Simulation summary

DFT (PBEsol) run on zirconium titanate (P-4m2) finished: average volume per atom = 10.4 Å³/atom
DFT (PBE) run on AlB2-type niobium diboride (P6/mmm), at 10 gigapascals finished: average volume per atom = 9.0 Å³/atom
LAK run on B11 ZrAg finished: average volume per atom = 21.4 Å³/atom; vs lab value: volume 19.85 Å³/atom (diffraction)
PBE+D3(BJ) run on AlP2N3 (P-6m2) finished: average volume per atom = 11.6 Å³/atom
EAM (force field) run on Pt2Cu3Al5 (P4/mmm) (remark: doubtful: it relaxed to a cell whose proportions differ from the given one's by over 8%) finished: average volume per atom = 15.0 Å³/atom
DFT (PBEsol) run on Ti (Fm-3m) finished: average volume per atom = 16.6 Å³/atom; vs lab value: Ti (P63/mmc): volume 17.66 Å³/atom (diffraction)
DFT-LDA run on Sn3S4Se2 (P-3m1), P-3m1 order with 17% unlike pairs finished: average volume per atom = 22.7 Å³/atom
EAM (force field) run on Fe2Co7Pt (P3m1) finished: average volume per atom = 11.5 Å³/atom
PET-OMat-S (machine-learned potential) run on rocksalt cadmium monoxide finished: average volume per atom = 13.7 Å³/atom; vs lab value: volume 12.94 Å³/atom (diffraction)
PET-OMat-S (machine-learned potential) run on Au2Cu2SnSb (I4mm) finished: average volume per atom = 18.9 Å³/atom
DFT (PBE) run on B2 ScRu finished: average volume per atom = 16.5 Å³/atom; vs lab value: volume 16.43 Å³/atom (diffraction)
DFT (PBEsol) run on RbBe2BO3F2 (R32), biaxial ε∥ = -2.4%, (0001) plane finished: average volume per atom = 12.3 Å³/atom; vs lab value: unstrained RbBe2BO3F2 (R32): volume 12.53 Å³/atom (293 K, diffraction)
DFT (PBEsol) run on VSnS4 (Cmmm) finished: average volume per atom = 20.2 Å³/atom
DFT (PBEsol) run on InGa2PBi2 (I-4m2), biaxial ε∥ = +1.5%, (001) plane finished: average volume per atom = 29.6 Å³/atom
SevenNet-l3i5 (machine-learned potential) run on SiGe7 (P-43m), biaxial ε∥ = -0.5%, (001) plane finished: average volume per atom = 23.2 Å³/atom
DFT (PBEsol) run on Pt3Zn3Ge2 (Pm) finished: average volume per atom = 15.6 Å³/atom
WC run on LuAlP2 (P3m1) finished: average volume per atom = 24.4 Å³/atom
DFT (PBE) run on FeRuCo3Ni3 (P-4m2), under uniaxial strain of -1% in the [100] direction finished: average volume per atom = 11.4 Å³/atom
DFT (r2SCAN) run on SrInVO4 (I4mm), at 7.5 GPa (remark: doubtful: the cells may be in different spin or electronic states, so their differences needn't come from the stated change) finished: average volume per atom = 12.2 Å³/atom
DFT (PBE) run on ScMnCo (Amm2) (remark: doubtful) finished: average volume per atom = 13.8 Å³/atom
SevenNet-l3i5 (machine-learned potential) run on Mn4Te3Se (Pm-3m) (remark: not the ground state) finished: average volume per atom = 23.0 Å³/atom
DFT (PBEsol) run on cubic LaNiO3, at 3 gigapascals finished: average volume per atom = 10.7 Å³/atom; vs lab value: LaNiO3 (R-3c) at ambient pressure: volume 11.25 Å³/atom (diffraction)
DFT (PBEsol) run on Zn3HgTe4 (P-43m), P-42m ordered phase finished: average volume per atom = 29.5 Å³/atom
DFT (PBE) run on NbZr2Al3N6 (P3m1) finished: average volume per atom = 10.2 Å³/atom
PW91 run on Ag3AuCu2Sn2 (Pm), -1.5% biaxial strain in the (010) plane finished: average volume per atom = 17.7 Å³/atom
PET-MAD-S 1.6 (machine-learned potential) run on Ta3Nb3AsP5 (Cm), -1.2% uniaxial strain along [001] finished: average volume per atom = 16.0 Å³/atom
SevenNet-l3i5 (machine-learned potential) run on Pb3Si5 (C222) finished: average volume per atom = 22.5 Å³/atom
PET-MAD-S 1.6 (machine-learned potential) run on ZrTiN2 (Cmmm), -1% biaxial strain in the (010) plane finished: average volume per atom = 10.8 Å³/atom
GFN1-xTB (tight binding) run on InGa2P3 (Imm2), biaxial ε∥ = -2%, (001) plane finished: average volume per atom = 22.9 Å³/atom
rVV10 run on chromous bromide (C2/m), at 1.5 gigapascals (remark: not the ground state) finished: average volume per atom = 25.5 Å³/atom
SevenNet-0+D3(BJ) (machine-learned potential) run on BeZn3Se4 (R3m) finished: average volume per atom = 21.3 Å³/atom
PET-OMat-S (machine-learned potential) run on SnZnSeTe (Pm), biaxial ε∥ = -1%, (001) plane finished: average volume per atom = 30.5 Å³/atom